SevenNet-0 (machine-learned potential) gives a (010) slab of InAlO3 (space group Cc) (6.1 Å thin film) a γ_surf of 1.14 J m⁻².
Measurements on undoped Si3N4 (P31c) find an optical gap of 5.6 eV (powder, diffuse reflectance edge). DFT (PBEsol) gives S substituting for N (site 4 of 4) in alpha-Si3N4 (space group P31c) (1 in 16) (remark: doubtful: the moment doesn't fit the electron count, so bands are partly filled on this k-mesh) a calculated widest DOS gap near the Fermi level EF of 3.906 eV and a calculated energy separation between the highest filled and lowest empty states of 0.000 eV.
DFT (PBE) predicts that SrPtIn2 (space group Cmcm) has a volume of 25.2 Å³ per atom.
PET-MAD-S 1.6 (machine-learned potential) predicts that the point defect Nb_Zr in ZrVN2 (space group P-3m1) (at a (0001) biaxial strain of -4.5% (ordered structure's axes), site fraction 1/9) has an energy of substitution of -0.18 eV.
DFT (PBEsol) predicts that TiMoN (space group Imma) has a bulk modulus K of 233 GPa.
DFT (PBE) predicts that a (110) slab of HfTi2N3 (space group I4/mmm) (8.7 Å thin film) has an average nearest-neighbor distance of 2.079 angstrom, a film thickness (nucleus to nucleus) of 6.722 angstrom and a shortest nearest-neighbor distance of 2.019 angstrom.
r2SCAN+rVV10 gives the point defect Zn_Li in LiHS (space group Ama2) (substitution level 1/16) (remark: doubtful: it includes the strain energy of another functional's geometry) an energy of substitution of 3.63 eV.
Experimentally, bulk Bi2Se3 (trigonal layered, R-3m) has a band gap of 0.2 eV (optical measurement). DFT (PBE) predicts that the (001) surface of orthorhombic Bi2Se3 (space group Pnma) (5.7 Å film) has a calculated E_gap of 0.76 eV.
WC gives TaWN2 (space group Pmn21) a calculated E_gap of 0.00 eV.
DFT (PBE) gives GeSi5 (space group P3m1) a unit cell dimension a of 3.904 angstrom, a lattice constant c of 9.554 angstrom, a density ρ of 2.805 g/cm3, an average nearest-neighbor distance of 2.377 angstrom and a shortest distance between non-H atoms of 2.365 angstrom.
HSE06@PBE gives a free-standing 2D crystal of Pt4Te5S3 (remark: doubtful) an IP of 4.99 eV.
DFT (PBE) gives a (11-20) slab of LaLuO3 (space group P3m1) (7.5 Å thin film) an IP of 4.17 eV.
HSE06@PBE gives a (100) slab of Li3AgCl3Br (space group I4mm) (12.9 Å thin film) an electron affinity (EA) of 2.84 eV.
PET-MAD-S 1.6 (machine-learned potential) predicts that a (11-20) slab of Na2Li2TeSe (space group R3m) (9.4 Å thin film) has a γ_surf of 0.28 J m⁻².
rev-vdW-DF2 gives a free-standing 2D crystal of GeSnSTe (space group Amm2) (number of layers: 3) a cleaving energy of 0.54 J m⁻².
rev-vdW-DF2 gives a free-standing 2D crystal of Sc2Ge2S5 (space group P-3m1) (1-layer slab) an IP of 6.24 eV.
PBE+D3(BJ) gives the neutral point defect V_Te (site 3 of 4) in BiSb3S2Te4 (space group Cm) (supercell of 30 atoms) an average outward movement of the atoms coordinating the defect site of -0.177 angstrom and a displacement d_max of the most displaced host atom of 0.537 angstrom.
DFT (PBE) predicts that the neutral point defect V_N (site 2 of 2) in InGaN2 (space group Pmc21) (supercell of 32 atoms) has an average outward movement of the atoms coordinating the defect site of 0.005 angstrom and a displacement d_max of the most displaced host atom of 0.208 angstrom.
r2SCAN meta-GGA gives InGaNAs (space group I212121) a calculated energy separation between the highest filled and lowest empty states of 0.000 eV.
r2SCAN meta-GGA predicts that a (001) slab of ZnS (space group P42/mnm) (11.4 Å thin film) has a γ_surf of 0.58 J m⁻².
In the lab, SrF2 (fluorite, Fm-3m) shows a surface energy of 0.356 J/m² (controlled cleavage). DFT (PBEsol) predicts that a (110) slab of cubic SrF2 (8.2 Å thin film) has a γ_surf of 0.57 J m⁻².
RPBE predicts that a (010) slab of Ni2GaBi (space group Pmc21) (18.0 Å thin film) has a density of electronic states g(E) within roughly 0.2 eV on either side of the Fermi level of 0.430 states/eV per atom.
WC gives Cd4Se3Te (space group Pmm2) a formation energy from the elements of -0.48 eV per atom.
DFT (PBEsol) predicts that a neutral Ti vacancy (site 3 of 3) in ZrTi3Si4 (space group Pm) (32-atom cell, from the pure elements) has a formation energy E_f of 3.69 eV.
In the lab, ZrTiO4 (alloy, Pbcn) shows a band gap of 3.65 eV (diffuse reflectance at room temperature). HSE06 hybrid DFT gives ZrTiO4 (space group Pmn21) a calculated E_gap of 5.00 eV.
SCAN predicts that SnBiSbTe4 (space group R3m) (remark: doubtful: it includes the strain energy of another functional's geometry) has a formation energy from the elements of -0.15 eV per atom.
r2SCAN meta-GGA predicts that the (110) surface of rock-salt NaBr (space group Fm-3m) (8.4 Å film) has an IP of 6.32 eV.
DFT (PBEsol) gives a (100) slab of FeCoB2 (space group Pmn21) (7.5 Å thin film) a net magnetic moment μ of 0.27 μB/atom.
optB88-vdW predicts that a (100) slab of ScVSi2 (space group Pmn21) (7.2 Å thin film) has an electron work function of 4.12 eV.
r2SCAN+D3(BJ) gives a (11-20) slab of InAlPSb (space group P3m1) (6.4 Å thin film) an IP of 5.13 eV.
Experimentally, MoTe2 (P63/mmc) has an electron affinity of 4.14 eV (film, 5.6 nm, UPS valence edge combined with the Tauc gap). HSE06@PBE gives a free-standing 2D crystal of 2H-MoTe2 (number of layers: 2) an electron affinity (EA) of 3.54 eV.
PBE+D3 predicts that a (11-20) slab of Ca2NF (space group R-3m) (7.1 Å thin film) (remark: doubtful: it includes the strain energy of another functional's geometry) has a γ_surf of 1.36 J m⁻².